compound  space group  method  remark  theoretical band-gap energy [eV]  expt.
PbZnCaAs₂  R3̄m  DFT-HSE06  -  0.39  -
DyZnAsO  P63mc  DFT-HSE06  4f levels left out  1.95  -
Cd₃Sb₂O₆  Pbam  DFT-r2SCAN  -  2.88  -
SbAs₃  Cm  DFT-HSE06  -  0.38  -
CdSr₂S₃  P3̄m1  DFT-r2SCAN  -  2.91  -
In₂Hf₄C₃Sb₂  P3̄m1  r2SCAN+rVV10  -  0.00  -
Al₂Cd₃Si₃P₈  Pc  r2SCAN+rVV10  -  1.85  -
NiMn₄Te₂  I4/mcm  DFT-r2SCAN  -  0.00  -
GaInTl₂Te₄  I4̄2m  DFT-HSE06  -  0.94  GaInTl2Te4 (alloy, I4/mcm): band gap 0.85 eV (thermal gap from resistivity and Hall carrier density)
LiZn4P11  F-43m  DFT-HSE06  -  0.00  -
Hf₂Al₃Y₂NaO₁₂  I4₁/acd  DFT-HSE06  -  6.24  -
Sc₁₂Sr₅TeSe₂₄  P1  HSEsol  -  1.35  -